Simulation summary

DFT-PBEsol run on tetragonal Ge7Si3 (#119) finished: volume per atom = 21.9 Å3/atom
DFT-r2SCAN run on triclinic Nb7Ta4 (#2), -0.5% biaxial strain in the (001) plane finished: volume per atom = 18.0 Å3/atom
DFT-PBEsol run on tetragonal AsBaFHg (#129), at 3 GPa finished: volume per atom = 21.5 Å3/atom
DFT (LDA) run on Pt3SSe5 (P31m) (remark: doubtful: it relaxed to a cell whose proportions differ from the given one's by over 8%) finished: volume per atom = 18.8 Å3/atom
PET-OMat-S (machine-learned potential) run on orthorhombic B4CoCr6Fe (#38) finished: volume per atom = 9.2 Å3/atom
SOGGA11 run on rhombohedral Ge2Si7Sn5 (#160), at 1 GPa finished: volume per atom = 25.0 Å3/atom
SevenNet-l3i5 (machine-learned potential) run on tetragonal Al4Co5Ti (#123), +3% uniaxial strain along [110] finished: volume per atom = 12.1 Å3/atom
DFT-r2SCAN run on tetragonal CoInMn (#107) finished: volume per atom = 15.2 Å3/atom
PET-OMat-S (machine-learned potential) run on tetragonal CdSe3Sn2 (#139) finished: volume per atom = 26.6 Å3/atom
PET-MAD-S 1.6 (machine-learned potential) run on BaZrN2 (I-42d) finished: volume per atom = 19.3 Å3/atom
rev-vdW-DF2 run on monoclinic Br2NbO (#12) finished: volume per atom = 22.8 Å3/atom
DFT-PBEsol run on tetragonal As6Ba4BiMg8Sn (#121) finished: volume per atom = 26.0 Å3/atom
optB88-vdW run on tetragonal CLi2N2 (#139), +0.5% biaxial strain in the (001) plane finished: volume per atom = 11.9 Å3/atom; vs measured: unstrained CLi2N2 (I4/mmm): volume = 11.78 Å³/atom (diffraction)
DFT-HSE06 run on tetragonal AlCd3Ni4 (#139) finished: volume per atom = 14.1 Å3/atom
AM05 run on tetragonal Al8Au (#139) finished: volume per atom = 16.0 Å3/atom
vdW-DF-C09 run on hexagonal GaHNaSb (#186) finished: volume per atom = 21.8 Å3/atom
DFT-PBEsol run on rhombohedral Al3As2InSb2 (#160), -0.75% biaxial strain in the (0001) plane finished: volume per atom = 26.9 Å3/atom
optB88-vdW run on NbAu (P4/mmm) finished: volume per atom = 17.7 Å3/atom
r²SCAN+D3(BJ) run on orthorhombic F4Si (#43) finished: volume per atom = 14.5 Å3/atom; vs measured: F4Si (I-43m): volume = 15.83 Å³/atom (diffraction)
DFT-HSE06 run on tetragonal AlCu4Sc5 (#123) finished: volume per atom = 17.8 Å3/atom
DFT-PBEsol run on monoclinic AsHgP (#5), -2.4% uniaxial strain along [010] finished: volume per atom = 21.1 Å3/atom
BEEF-vdW run on trigonal PtSn2Te6 (#164) finished: volume per atom = 31.4 Å3/atom
DFT-PBEsol run on V6WPd (I4/mmm) finished: volume per atom = 13.4 Å3/atom
DFT-r2SCAN run on RbKCdO2 (I4mm), +1.5% biaxial strain in the (001) plane finished: volume per atom = 23.5 Å3/atom